Computed values

compound, space group, case, method, remark, result, experiment
ordered MnIn0.5Al0.5, "P4/mmm, tetragonal", with the lattice vectors of Mn2InGa, r2SCAN meta-GGA, -, N(E) within ~0.2 eV of E_F 0.692 states/eV per atom; average electron speed at the Fermi level 3.983 10⁵ m/s; spin polarisation in the vicinity of the Fermi level -57.44 %; largest on-site spin moment 3.655 μB, -
Zn4SSe2Te, "I-42m, tetragonal", -, DFT (PBEsol), -, Debye temperature from elastic wave velocities 274.1 K, -
Sr2TeBr2, R-3m, +1.5% uniaxial strain along [0001], MACE-MPA-0+D3(BJ) (machine-learned potential), without LO-TO splitting, maximum zone-center phonon frequency (no LO-TO splitting) 152 cm^-1, -
SnGe8C, "R3m, rhombohedral", -, HSE06 hybrid DFT, -, N(E) within ~0.2 eV of E_F 0.051 states/eV per atom, -
Sn6SiO8, "F-43m, cubic", +3.38% shear deformation between [110] and [001], DFT (PBEsol), -, lowest optical phonon frequency at Γ (imaginary shown as negative) -64.28 cm^-1; mean electronic dielectric constant ε_∞ 5.724, -
TiSiC2, "P-4m2, tetragonal", "ε_[110] = -0.5%, uniaxial", PBEsol on HSE06 bands + spin-orbit coupling, -, directionally averaged hole mobility at 300 K 183.4 cm² V⁻¹ s⁻¹; hole mobility along the stress direction at 300 K 104.8 cm² V⁻¹ s⁻¹; average μ_h normal to the stress axis at 300 K 222.8 cm² V⁻¹ s⁻¹, -
alpha-NaFeO2-type HfSrN2, "R-3m, rhombohedral", -, r2SCANh, -, calculated band gap E_g 1.2 eV, -
BaPtTe, P-6m2, -, optB86b-vdW, -, N(E) within ~0.2 eV of E_F 0.119 states/eV per atom, -
MgBe2ZnS4, P-42m, -, HSE06 hybrid DFT, -, a 5.140 angstrom; unit-cell parameter c 5.325 angstrom; calculated density 2.785 g cm⁻³; average nearest-neighbor distance 2.204 angstrom; minimum distance from Zn to its nearest neighbors 2.342 angstrom; longest Zn–neighbour distance in the first coordination sphere 2.342 angstrom, -
SnK4GeSe2Te2, "Pm, monoclinic", -, HSE06 hybrid DFT, -, formation energy -0.9 eV/atom, -
V2Te, "P4/nmm, tetragonal", -, r2SCAN+D3(BJ), -, volume per atom 18 Å³/atom, -
AlAg2Y3, "P4/mmm, tetragonal", -, DFT (PBEsol), -, volume per atom 23 Å³/atom, -
CrPt2Pd, P4/mmm, -, DFT (PBEsol), -, c12 202.0 GPa; c13 187.6 GPa; c33 337.2 GPa; c44 127.0 GPa; largest on-site spin moment 2.699 μB; Poisson's ratio (Hill) 0.311, -
Al4SiGe3P4, "Cm, monoclinic", -, optB86b-vdW, doubtful: it includes the strain energy of another functional's geometry, formation energy -0.4 eV/atom, -
TaCu2Al3, P4/mmm, -, r2SCAN meta-GGA, -, ab-plane electron-phonon resistivity at 300 K 22.45 μΩ·cm; c-axis electron-phonon resistivity at 300 K 26.16 μΩ·cm; electron-phonon coupling strength λ 0.543; mean free path of electrons at 300 K 6.824 nm, -
SrZnO2, R-3m, -2% biaxial strain in the (10-10) plane, HSE06 hybrid DFT, -, calculated E_g (direct) 4.554 eV, "SrZnO2 (Pnma): band gap 3.95 eV (nanostructure, optical absorption edge)"
MgSr2Ba, "P4/mmm, tetragonal", -, HSE06 hybrid DFT, -, c13 10.36 GPa; c33 19.31 GPa; c44 9.09 GPa; Poisson's ratio (Hill) 0.251; v_L (polycrystal) 2.845 km/s; transverse elastic wave velocity in the polycrystal 1.640 km/s, -
TaIr, Cmmm, on the lattice of VIr, r2SCAN meta-GGA, -, lowest optical phonon frequency at Γ (imaginary shown as negative) 103.4 cm^-1, -
LiRbGeF6, "P312, trigonal", +2.4% shear deformation between [0001] and [1-100], AM05, -, calculated E_g (direct) 6.533 eV, -
TlCsTeSe4, "Cm, monoclinic", -, r2SCAN meta-GGA, -, m_e* 0.41 m_0, -
Pd2Ti, "I4/mmm, tetragonal", "ε_[100] = +2%, uniaxial", r2SCAN meta-GGA, -, volume per atom 15 Å³/atom, -
Rb3AuSeS, R3c, -, DFT (PBEsol), -, m_e* 0.43 m_0, -
Ta2W4Nb, R-3m, -, HSE06 hybrid DFT, -, c33 364.0 GPa; c44 99.06 GPa; Poisson's ratio (Hill) 0.369; v_L (polycrystal) 4.668 km/s; transverse elastic wave velocity in the polycrystal 2.125 km/s; Debye temperature from elastic wave velocities 279.8 K, -
Al3CuNiPt, "P3m1, trigonal", "+2.4% strain along the [1-100] axis, no transverse cell relaxation", r2SCAN meta-GGA, -, N(E) within ~0.2 eV of E_F 0.241 states/eV per atom; intraband plasma frequency ω_p (isotropic average) 5.971 eV; orientationally averaged ρλ figure of merit 12.57 10⁻¹⁶ Ω m²; tension-positive uniaxial stress 6.143 GPa, -